First-principles data

According to PBE, ordered In0.5Al0.5Sb [R3m] (uniaxially strained by -3% along [0001], zero transverse strain) has an average distance from each atom to its closest neighbor of 2.704 angstrom, a distance from antimony to the closest atom in its first coordination shell of 2.645 angstrom and a d_max from Sb to its first coordination shell of 2.818 angstrom. At the PBEsol level, LaFeAl2O6 [I-42m] (remark: not the ground state) shows a CBM effective mass of 1.97 m0. At the r2SCAN level, ordered Hf0.5Ti0.5N [P4/mmm] shows a cell volume per atom of 10.6 A^3/atom. At the PBE+D3 level, aluminum chloride [C2/m] shows a CBM effective mass of 1.08 m0. According to PBE, BaSb2 [Pa-3] has a density of 4.497 g/cc, an average distance from each atom to its closest neighbor of 2.966 angstrom, an a-axis length of 8.255 angstrom and a minimum distance from Ba to any other atom of 3.527 angstrom. According to PBEsol, In3PAsSb [P3m1] (remark: without LO-TO splitting) has a maximum zone-center phonon frequency (no LO-TO splitting) of 298 cm⁻¹. At the SevenNet-l3i5 (machine-learned potential) level, NbMnCoTl [F-43m] (remark: not the ground state) shows a second-order elastic constant C11 of 172.2 GPa, a second-order elastic constant C12 of 148.2 GPa and a second-order elastic constant C44 of -85.85 GPa. At the PBEsol level, Mn5Pd [P-3m1] shows a near-Fermi-level density of states (DOS, window half-width ≈ 0.4 eV) of 1.350 states/eV per atom. According to r2SCAN+D3(BJ), InB3N4 [C2/m] has a cell volume per atom of 10.4 A^3/atom. According to LAK, HfTi6N7 [I4/mmm] (remark: doubtful: it includes the strain energy of another functional's geometry) has a formation energy from the elements of -1.82 eV/atom. At the LDA level, SiO2 [P6222] shows a cell volume per atom of 13.4 A^3/atom. In experiments on it, the volume is 13.23 Å³/atom (diffraction). According to PW91, Co2NiSi6 [P-3m1] (remark: doubtful: it includes the strain energy of another functional's geometry) has a formation energy from the elements of -0.42 eV/atom. According to WC, m-zirconia has a calculated band-gap energy of 3.61 eV. As measured, ZrO2 (P21/c) has a band gap of 5.3 eV. At the mBJ level, ZnSnSi2O7 [C2] shows a harmonic mean of the directional hole effective masses of 1.998 m0. At the PBE level, HgCdTe2 [P63mc] (on the lattice of HgZnTe2) shows a lowest q = 0 optical phonon frequency ν_opt (minus sign if imaginary) of 11.93 cm⁻¹. At the rigid-ion Morse (force field) level, SnSi2GeO8 [P-4m2] shows a cell volume per atom of 20.6 A^3/atom.